DFT results

Zn₄ScCa (Pmmm) / GGA-PBEsol (remark: without LO-TO splitting) / highest Γ-point phonon frequency: 236 1/cm
Hf2RuCu (P4/mmm) / DFT-LDA / calculated energy gap: 0.0 eV
Ca₃S₂Te (P-3m1), (0001) in-plane biaxial strain of -2.25% / DD-r2SCANH / calculated minimum vertical band gap: 3.220 eV
Y6AlSn (P4/mmm) / HSE / DOS near E_F (about ±0.2 eV): 1.137 states/eV per atom
Zr₃SeS₅ (R3) / rVV10 / calculated minimum vertical band gap: 1.248 eV
ScZr2Zn6 (P6/mmm) / LAK (remark: doubtful: it includes the strain energy of another functional's geometry) / formation enthalpy: -0.3 eV atom⁻¹
ordered Hg₀.₂₅Zn₀.₇₅Se₀.₂₅Te₀.₇₅ (Amm2) / GGA-PBEsol (remark: without LO-TO splitting) / highest Γ-point phonon frequency: 183 1/cm
SO₃ (P2₁/c) / r2SCAN+D3(BJ) / mean atomic volume: 13 Å³ per atom; vs observed: volume 13.78 Å³/atom (diffraction)
CdAlGaSe3Te (P1), +1.5% biaxial strain in the (100) plane / r2SCAN+SOC / mean atomic volume: 28 Å³ per atom
Nb₂Se (P4/nmm) / r2SCAN+rVV10 / calculated energy gap: 0.0 eV
AlB₅P₅As (Pm), under uniaxial strain of +2% in the [010] direction / GFN1-xTB (tight binding) / total energy per atom referenced to zero strain: 3.911 meV per atom / longitudinal stress in uniaxial tension (+) or compression (−): 4.544 GPa
SrScPO (Pmc21) / SG4 (remark: doubtful) / electron effective mass m*: 0.52 m₀